DFT results

crystal & space group & method & volume per atom [A^3/atom] & lab value \\
\hline
In$_5$B$_2$AsSb$_6$ & R3m & DFT (r2SCAN) & 29.3 & - \\
ordered Mg$_{0.5}$Cd$_{0.5}$Se$_{0.75}$S$_{0.25}$ & Pmm2 & DFT-PBEsol & 20.7 & - \\
HfW$_2$AlN$_4$ & P3m1 & DFT (LDA) & 11.8 & - \\
Pd2Si & Immm & DFT-PBEsol & 13.8 & Pd2Si (P-62m): volume 13.94 Å³/atom (diffraction) \\
Ag$_3$Cu & I4/mmm & PET-MAD-S 1.6 (machine-learned potential) & 16.0 & - \\
PtNiGeSi & Pmc21 & DFT-PBEsol & 14.0 & - \\
NaGa$_4$ & I4/mmm & vdW-DF & 23.0 & volume 19.96 Å³/atom (diffraction) \\
ZrPdAl & Imma & EAM (force field) & 18.1 & - \\